Calculated properties

When the (112̄0) surface plane of trigonal TlCdSbBr₆ [P312] (14.3 Å film) is calculated with HISS, the ionization potential is 7.4 eV.

When the (010) surface plane of monoclinic Ba₂MgAl₂As₄ [C2/m] (4.0 Å film) is calculated with r²SCAN+rVV10, the ionization potential is 3.7 eV.

When the (010) surface plane of monoclinic Zn₃Se₂Te [Cc] (6.1 Å film) is calculated with HSE06, the ionization potential is 6.2 eV.

When the (110) surface of B2PAs [I-42d] (6.6 Å film) is calculated with HSE06, the ionization potential is 6.0 eV.

We ran r2SCAN on the (311) surface plane of cubic ThS₂ [Fm3̄m] (11.9 Å film) and found that its ionization potential is 5.6 eV.

When the (112̄0) surface plane of rhombohedral CuGeAsS [R3m] (9.6 Å film) is calculated with r2SCAN, the ionization potential is 5.0 eV.

When a sheet of MnCr2O8 is calculated with HSE12, the ionization potential is 10.2 eV.

We ran HISS+SOC on a 2D slab of monoclinic Cu₂HfSe₃ [P2₁/m] (2 layers) and found that its ionization potential is 5.6 eV.

We ran r2SCAN on the (010) surface plane of monoclinic Y₂Se₃ [C2/c] (18.0 Å film) and found that its ionization potential is 5.6 eV.

We ran r2SCAN on the (100) surface plane of orthorhombic Pb₅S₃SeTe [Imm2] (8.5 Å film) and found that its ionization potential is 4.3 eV.

We ran LDA on the (010) surface plane of monoclinic CsHgBrI₂ [P2₁/m] (6.7 Å film) and found that its ionization potential is 6.4 eV.

We ran r²SCAN+D3(BJ)-ATM on a 2D slab of triclinic YPSe₄ [P1̄] (2 layers) and found that its ionization potential is 6.2 eV.

When the (100) surface plane of tetragonal Sr₂ScO₃F [P4/nmm] (4.0 Å film) is calculated with r²SCAN+D3(BJ)-ATM, the ionization potential is 4.9 eV.

We ran rVV10 on a 2D slab of monoclinic Ge₈S₃Se₃Te₂ [Cm] (2 layers) (remark: doubtful) and found that its ionization potential is 4.5 eV.

We ran HSE06 on a 2D slab of Li₂HfCl₆ and found that its ionization potential is 9.1 eV.

When the (110) surface plane of monoclinic Ni₂PtF₈ [C2/m] (10.8 Å film) is calculated with HSE06 (remark: not the ground state), the ionization potential is 8.2 eV.

We ran r²SCAN+SOC on the (100) surface plane of tetragonal LuAgTe₂ [P4̄2₁m] (13.7 Å film) and found that its ionization potential is 5.5 eV.

We ran PBEsol+D3 on the (110) surface plane of tetragonal ordered BeSe₀.₅Te₀.₅ [I4̄2d] (7.6 Å film) and found that its ionization potential is 5.6 eV.

When the (100) surface plane of tetragonal FrLiZnPo₂ [I4̄m2] (9.1 Å film) is calculated with r²SCAN+D3(BJ)-ATM, the ionization potential is 4.3 eV.

When the (010) surface plane of orthorhombic Cd₂HgS₂Te [Imm2] (12.9 Å film) is calculated with r2SCAN, the ionization potential is 5.3 eV.

We ran HISS on a neutral Cl vacancy in a sheet of CoAlCl6 (32-atom cell) (remark: doubtful: the cells may be in different spin or electronic states, so their differences needn't come from the stated change) and found that its ionization potential is 8.1 eV.

When the (100) surface plane of orthorhombic Cu₂SiS₃ [Imm2] (10.9 Å film) is calculated with HSE06, the ionization potential is 6.0 eV.

We ran r²SCAN+rVV10 on a 2D slab of monoclinic Mo₂SSe₂Te [Cm] (2 layers) (remark: doubtful) and found that its ionization potential is 5.4 eV.

Measurements on GeS0.5Se0.5 (alloy, Pnma) find an ionisation energy of 5.6 eV (XPS). When a 2D slab of orthorhombic ordered GeS₀.₅Se₀.₅ [Pmc2₁] (1 layer) is calculated with PBE0@PBE, the ionization potential is 5.1 eV.